crystal; symmetry; system; functional; computed E_gap [eV]; measured
ordered Ga0.6Al0.4As0.8P0.2; Cm, #8; -; PBE+D3(BJ); 1.23; -
PbSrTi2O6; P4/mmm; -; DFT-HSE06; 3.26; Pb0.5Sr0.5TiO3 (alloy): optical gap 3.55 eV (film)
ordered Cd2P3I0.5Cl0.5; C2, #5; -; DFT-PBE; 1.09; -
Pd4TeSe7; R3; -; DFT-r2SCAN; 0.00; -
ordered Mg0.75Zn0.25O; -; film, in (100) orientation,, approximately 8 Å thick; HSE06@PBE; 4.00; -
CdTeMoO6; P-42_1m, #113; freestanding sheet, 1-layer; PBE0@PBE; 5.46; bulk CdTeMoO6 (tetragonal, P-421m): band gap 3.59 eV
MoTi; -; film, in (001) orientation,, film thickness ~10 Å, {211}-oriented with respect to the parent cubic axes; DFT-PBE; 0.00; -
PtNiTi2Si2; P-4m2, #115; -; GW (G0W0 from PBE); 0.79; -
Bi2SSeTe; R3m, #160; freestanding sheet, 3 layers thick; HSE06@PBE; 0.48; -
ordered In0.75Ga0.25Te0.5Se0.5; Cm, #8; freestanding sheet, 1-layer; DFT-HSE06; 2.04; -
(11-20)-oriented GaBP2 surface; R3m, #160; slab thickness = 5.2 Å; GLLB-SC; 1.05; -
ordered GaSe0.5S0.5; -; freestanding sheet; DFT-PBE; 2.02; -
(111)-oriented vacancy-ordered double perovskite Rb2TeCl6 surface; -; slab thickness = 12.2 Å; HSE06@PBE; 3.43; bulk Rb2TeCl6 (Fm-3m): optical gap 2.38 eV (300 K, diffuse reflectance)
ordered Mg0.5Zn0.5O; R-3m, #166; -; DFT-PBEsol; 2.58; Mg0.5Zn0.5O (alloy, P63mc): band gap 4.5 eV (film)
(100)-oriented Sc4YN5 surface; C2/m, #12; slab thickness = 9.4 Å; DFT-HSE06; 1.34; -
(010)-oriented SiO2 surface; Pna2_1, #33; slab thickness = 7.1 Å; PBE+D3; 3.87; bulk SiO2 (hexagonal, P3121): band gap 8.9 eV (direct)
BiSbTe3; P2/m; sheet, 1 layer; PBE0@PBE; 1.79; -
PtMo; -; film, in (001) orientation,, ~10 Å thick ({10-10} of the parent hexagonal lattice); DFT (LDA); 0.00; -
(010)-oriented HgCdMgTe3 surface; Imm2, #44; slab thickness = 6.9 Å; HSE06@PBE; 2.03; -
(110)-oriented CsCl-type CoSi surface; Pm-3m, #221; slab thickness = 9.7 Å; DFT-PBEsol; 0.00; -
(11-20)-oriented ordered CdSe0.5Te0.5 surface; P3m1, #156; slab thickness = 9.1 Å; HSE06@PBE; 2.10; -
(11-20)-oriented Hg3SSeTe surface; P3m1, #156; slab thickness = 8.9 Å; DFT-HSE06; 1.34; -
TiZnAs2S8; C2, #5; -; DFT-HSE06; 1.23; -
ordered Zr0.5Ti0.5O2; C2/m, #12; -; DFT-HSE06; 5.03; Zr0.5Ti0.5O2 (alloy, Pbcn): band gap 3.65 eV (diffuse reflectance at room temperature)